Simulation summary

Task: estimate the r²SCAN result for ScInS2Cl2 in P2/c.
Answer: formation enthalpy -1.6 eV per atom

Q: What does r²SCAN give for KNaB₁₀C₂ in P4/nmm, No. 129?
A: The formation enthalpy is -0.2 eV per atom.

Q: What does GGA-PBE give for Pd₂AsI₂ in R3m, No. 160?
A: The formation enthalpy is -0.2 eV per atom.

Q: What does r2SCAN+rVV10 give for PbTe (lead telluride) in P6̄m2, No. 187?
A: The formation enthalpy is -0.4 eV per atom.
As measured, PbTe (Fm-3m) has a formation enthalpy of -70.6 kJ/mol (at 298 K).

Task: estimate the r2SCAN+rVV10 result for 1T-Ta₂CS₂.
Answer: formation enthalpy -1.1 eV per atom

Q: What does r²SCAN give for LiPdH (lithium palladium hydride) in P2₁3, No. 198?
A: The formation enthalpy is -0.4 eV per atom.

Q: What does r2SCAN+rVV10 give for In₃I₂Br in P3̄m1, No. 164?
A: The formation enthalpy is -0.5 eV per atom.

Q: What does r2SCAN+rVV10 give for Th₂NiAs₂Po₄ in Amm2, No. 38?
A: The formation enthalpy is -0.8 eV per atom.